Calculated properties

Q: What does DFT-HSE06 give for K3NO4 (Pnma)?
A: The calculated bandgap is 5.4 eV.

Q: What does PBEsol+U+V (U and V by linear response) give for Ni7Al16SnO32 (Cm) (element: Ni)?
A: The maximum atomic moment m_max within PBEsol+U+V is 1.67 Bohr magnetons.

Task: estimate the DFT-r2SCAN result for ScTiAs (P4/nmm) (remark: the magnetic order is undecided).
Answer: net spin moment 0.0 Bohr magnetons per atom

Q: What does DFT-r2SCAN give for Zr3SnO8 (P2)?
A: The theoretical density is 5.85 g/cc, the decomposition energy (negative if stable) is 46 meV atom⁻¹ and the energy of cohesion is 6.82 eV/atom.

Task: estimate the HSE06+D3 result for Bi3AsTe3 (R3m).
Answer: volume 30 Å3/atom

Q: What does r²SCAN+U give for Ca16Cr15AsO48 (P-1)?
A: The bulk elastic modulus is 192 GPa.

Task: estimate the G0W0 from r²SCAN, with the vacuum from r²SCAN result for a (11-20) slab of beta-Si3N4.
Answer: electron affinity χ of the lowest-energy surface from G_0W_0 0.63 eV and ionisation potential of the most stable crystal face from one-shot GW 7.38 eV
Experiment gives Si3N4 (amorphous) an electron affinity of 2.1 eV.

Task: estimate the r²SCAN+rVV10, harmonic result for Rh2MoO6 (P4_2/mnm).
Answer: frequency of the lowest-lying optic mode at the Brillouin-zone centre (r²SCAN, imaginary taken as negative) 113 cm-1, highest Γ-point phonon frequency without LO-TO splitting (r2SCAN) 778 cm-1, DFT (r2SCAN) frequency of the lowest-lying period-doubling lattice mode (imaginary taken as negative) -133 cm-1, r²SCAN minimum phonon frequency (negative if imaginary, otherwise set to 0) -133 cm-1 and highest lattice vibrational frequency from the r2SCAN meta-GGA 778 cm-1

Q: What does r²SCAN, averaged at 300 K, over all directions give for Mg3BN3 (P6_3/mmc)?
A: The ⟨mh*⟩ is 3.24 m_0.

Q: What does HSE06 with spin-orbit coupling where it matters, at 300 K give for CaAs2O6 (P-31m)?
A: The n-type DOS effective mass md* at the HSE06 level is 0.47 m_0.

Q: What does DFT-r2SCAN give for Nb2CAs MAX phase?
A: The net spin moment is 0.0 Bohr magnetons per atom.

Task: estimate the DFT-r2SCAN result for NdNi2Si (Cmcm) (remark: 4f moments left out).
Answer: net spin moment 0.0 Bohr magnetons per atom

Task: estimate the r²SCAN+rVV10 result for LaNiGe2 (Cmcm).
Answer: formation energy from the elements -0.8 eV/atom

Q: What does r²SCAN+U+rVV10 give for Li4Mo3O8 (C2)?
A: The shear modulus is 30 GPa and the Young modulus is 79 GPa.

Task: estimate the r²SCAN+rVV10 result for KCrS2 (R-3m).
Answer: theoretical density 3.20 g/cc, decomposition energy (negative if stable) -67 meV atom⁻¹ and energy of cohesion 3.99 eV/atom

Task: estimate the DFT-r2SCAN result for Sr2GdMoO6 (P2_1/c) (remark: the magnetic order is undecided).
Answer: max. atomic moment 6.84 Bohr magnetons, saturation magnetization 0.66 T and energy advantage of parallel spin alignment over the best alternative arrangement 1 meV per magnetic atom

Task: estimate the the study of doping limits (r²SCAN, against HSE06's band edges) result for CaTi2O5 (Pbam).
Answer: n-type Fermi-level limit below EC -0.60 eV and p-type Fermi-level pinning energy above the valence-band maximum 1.60 eV

Q: What does r²SCAN+rVV10 give for Cs8Cu16PdV7Se32 (P1)?
A: The volume is 26 Å3/atom.

Task: estimate the r²SCAN+rVV10 result for ScTi5N6 (C2/m).
Answer: shear modulus 199 GPa and Young modulus 485 GPa

Q: What does r²SCAN+U+rVV10 give for NiGeO3 (R-3)?
A: The formation energy from the elements is -1.7 eV/atom.

Task: estimate the DFT-HSE06 result for orthorhombic perovskite SrHfO3 (Pnma).
Answer: calculated smallest direct gap 5.86 eV and calculated band gap with SOC 5.75 eV
Experiment gives SrHfO3 (Pnma) a band gap of 6.1 eV (film, spectroscopic ellipsometry).

Task: estimate the DFT-r2SCAN result for perovskite DyCrO3 (remark: 4f moments left out).
Answer: net spin moment 0.0 Bohr magnetons per atom

Q: What does DFT-r2SCAN give for the (100) surface of Mg11Zn24BeO36 (Fmm2)?
A: The surface formation energy is 1.2 J/m2.

Q: What does HSE06+D3 give for Ag3InAl2Te6 (I-4)?
A: The net spin moment is 0.0 Bohr magnetons per atom.